How well do first-principles methods describe C4H18B10N2 (C2/c)?

Volume. Calculations give 8.51 Å³/atom with r2SCAN+rVV10. In the lab it is 8.90 Å³/atom (95 K, diffraction).